First-principles data

DD-r²SCANH with spin-orbit coupling predicts that chalcopyrite LiInTe2 has a difference between the lowest direct and fundamental band gaps (E_dir − Eg) in DD-r2SCANH of 0.00 eV. r²SCAN+rVV10 predicts that the actinium copper arsenide Ac3Cu3As4 (space group C2/m, no. 12) has a mass per unit volume of 8.11 g/cm³, a decomposition energy (negative if stable) of 60 meV per atom, a cohesive energy per atom of 4.65 eV per atom and a density of states at the Fermi level of 0.05 per eV per atom. r²SCAN+U+rVV10 predicts that the vanadium oxide VO (space group Amm2, no. 38) has a volume of 10 Å³ per atom. In experiments on VO (Fm-3m), the volume is 8.74 Å³/atom (diffraction). r2SCAN gives the barium platinum gold arsenide Ba3Pt2AuAs3 (space group P-62m, no. 189) a volume of 27 Å³ per atom. r2SCAN predicts that HfO2 (space group P42/m) has a magnetic moment per atom of 0.0 Bohr magnetons per atom. r2SCAN predicts that the lithium chromium ruthenium oxide Li2Cr3RuO8 (space group R3m, no. 160) has an E_form of -2.1 eV per atom. DD-r²SCANH with spin-orbit coupling predicts that LiAsSe2 (space group R-3, no. 148) has a calculated band gap of 2.5 eV. In experiments on LiAsSe2 (Cc), the band gap is 1.06 eV (powder). r2SCAN predicts that SrIrZn2 (space group R-3m) has an E_form of -0.3 eV per atom. r²SCAN+rVV10 predicts that the iron chromium bromide FeCrBr6 (space group Fdd2, no. 43) has a magnetic moment per atom of 0.2 Bohr magnetons per atom. r²SCAN+rVV10 gives K2Mg(CO3)2 (space group P-3m1, no. 164) a calculated band gap of 4.6 eV. HSE06 gives the lithium lutetium niobium oxide LiLu2NbO6 (space group P2_1/c, no. 14) a calculated minimum vertical gap between the valence and conduction bands of 5.23 eV. PBE predicts that Cs10Pd3Pt2 (space group Immm) has a magnetic moment per atom of 0.0 Bohr magnetons per atom. r2SCAN predicts that the sodium niobium oxide NaNbO2 (space group P6_3/mmc, no. 194) has an optical dielectric constant calculated with r2SCAN of 7.74. r2SCAN gives Hf2ON2 (space group P-3m1, no. 164) a volume of 12 Å³ per atom. PBEsol gives the lithium tantalum oxide Li5TaO5 (space group I-4, no. 82) a direction-averaged CLTE (PBEsol, full QHA, T = 300 K) of 23.7 ppm/°C and a magnitude ratio of negative to positive mode contributions to the CTE at 300 K (PBEsol) of 0.0 %. r2SCAN gives PbSi2O6 (space group P-31m, no. 162) an optical dielectric constant calculated with r2SCAN of 4.42. r2SCAN gives the cesium tin iodide CsSnI3 (space group Cmcm, no. 63) a volume of 46 Å³ per atom. Measurements on CsSnI3 (Pnma) find a volume of 43.59 Å³/atom (300 K, diffraction). r²SCAN+U predicts that the aluminum molybdenum oxide AlMoO4 (space group C2/m, no. 12) has a magnetic moment per atom of 0.0 Bohr magnetons per atom. r2SCAN gives the yttrium magnesium sulfide Y2MgS4 (space group Cmc2_1, no. 36) a volume of 22 Å³ per atom. spin-polarised G0W0 from HSE06 gives the cadmium nickel oxide CdNi2O3 (space group P-3m1, no. 164) (start: HSE06) an energy of the lowest unoccupied d state relative to the CBM (G0W0 on HSE06) of 1.88 eV. r2SCAN gives the sodium chromium arsenide Na2Cr3As3 (space group Pm, no. 6) an E_form of -0.4 eV per atom. r2SCAN predicts that PaPtSn (space group F-43m) has a maximum local moment m_max of 0.78 Bohr magnetons, a magnetization of 0.16 T, an absolute DOS spin polarization at EF of 94 % and a min(E_non-FM) − EFM of 0.0 meV per magnetic atom. r²SCAN+rVV10 predicts that VCl2F2 (space group P2/c) has a magnetic moment per atom of 0.2 Bohr magnetons per atom. r2SCAN predicts that Li4ScCoSn2 (space group R3m) has an E_form of -0.4 eV per atom.